DFT results

formula & space group & case & method & remark & result & expt. \\
\hline
Ti4Co3IrAs4 & #215 & - & DFT-HSE06 & - & bulk modulus B0 190 GPa & - \\
FeCo2Ga & Fm-3m & (110) surface, 4.0 Å film & DFT-HSE06 & - & computed E_gap 0.00 eV & bulk FeCo2Ga (Fm-3m): band gap = 0 eV (metallic, no gap) \\
Sb6Se4Te5 & #12 & ultrathin sheet, 1L & r2SCAN+D3(BJ) & - & EA 4.52 eV & - \\
Cd3HgZn4S8 & #6 & Al_Cd (site 3 of 3), 1-in-6 replacement & DFT-r2SCAN & - & substitution energy E_sub -0.32 eV & - \\
Ca2Rh3CuSb4 & C222 & Hf substituting for Ca, 1 in 6 & DFT-HSE06 & - & DOS within ~0.4 eV of EF 0.389 states/eV per atom & - \\
PuPd2Si2 & #69 & - & DFT-PBEsol & - & unit cell dimension a 5.689 Å; cell length b 5.693 Å; c lattice constant 10.24 Å & - \\
(10-11) TiPt2Al4 surface & #166 & 10.9-Å-thick slab & DFT-PBEsol & - & surface energy 1.89 J/m^2 & - \\
La4Pt & #87 & La_i⁰, calculated in a cell of 25 atoms & DFT (LDA) & - & DOS within ~0.4 eV of EF 1.303 states/eV per atom & - \\
GeSi2C2Sn & #186 & - & DFT-PBEsol & doubtful & DOS within ~0.4 eV of EF 0.151 states/eV per atom & - \\
VAgGa & #129 & - & HSEsol & - & DOS within ~0.4 eV of EF 0.298 states/eV per atom & - \\
BaSrPdGa & R3m & - & DFT-PBEsol & - & mean atomic volume 34.9 A^3/atom & - \\
(11-20) Au3Cu surface & #166 & 4.3-Å-thick slab & DFT (LDA) & doubtful: it includes the strain energy of another functional's geometry & surface energy 1.91 J/m^2 & - \\
PdPt3Cu4 & Im-3m & - & N12 & doubtful: the average over energy may be far from the value at the Fermi level itself, and can even change the other way & DOS within ~0.4 eV of EF 1.135 states/eV per atom & - \\
(110) Ti5Ru3 surface & #123 & 4.3-Å-thick slab & DFT-PBEsol & - & electron work function 4.29 eV & - \\
BaCaAg2SeTeF2 & Imm2 & - & SevenNet-l3i5 (machine-learned potential) & - & transverse sound velocity vt of the polycrystalline aggregate 1.637 km/s; elastic Debye temperature θD 193.3 K & - \\
monoclinic indium niobate & - & Lu_Nb, 1-in-4 replacement & DFT-r2SCAN & - & total spin magnetic moment of the cell 2 Bohr magnetons; largest on-site spin moment 0.593 Bohr magnetons & - \\